LDA predicts that zirconium telluride (ZrTe2) (R-3m) has a V/N of 29.8 A^3/atom.
SevenNet-l3i5 (machine-learned potential) predicts that Mn2FeB2 (P4/mbm) has a V/N of 8.7 A^3/atom.
HSE12s predicts that Cu2GeSe3 (Cc) has a V/N of 21.9 A^3/atom. As measured, it has a volume of 21.48 Å³/atom (293 K, diffraction).
r²SCAN gives La3Ni2Au2 intermetallic (P-1) a V/N of 24.0 A^3/atom.
PET-OMAD-S (machine-learned potential) predicts that magnesium lanthanum indium silicide (Mg2LaInSi) (I4mm) has a V/N of 23.3 A^3/atom.
PET-OMat-S (machine-learned potential) gives Pt3Ni (I4/mmm) a V/N of 14.5 A^3/atom.
GGA-PBEsol gives Mg2YAg intermetallic (F-43m) a V/N of 21.6 A^3/atom.
GGA-PBEsol gives LaAgGa2Al intermetallic (I-4m2) a V/N of 19.9 A^3/atom.